According to HSEsol, Y substituting for La in La3MnAlS7 in P63 (1 in 6) (remark: not the ground state) has a calculated widest band gap in the vicinity of the Fermi level of 2.594 eV, a calculated energy separation between the highest filled and lowest empty states of 2.594 eV, a net μ_spin per cell of 10 μ_B and a largest on-site spin moment of 4.480 μ_B.

According to HSE06 hybrid DFT, Au substituting for Hg in RbHgSbSe3 in P21/c (1 in 4) has a calculated widest band gap in the vicinity of the Fermi level of 1.874 eV and a calculated energy separation between the highest filled and lowest empty states of 0.000 eV. As measured, undoped RbHgSbSe3 (P21/c) has a band gap of 1.7 eV (powder, diffuse reflectance).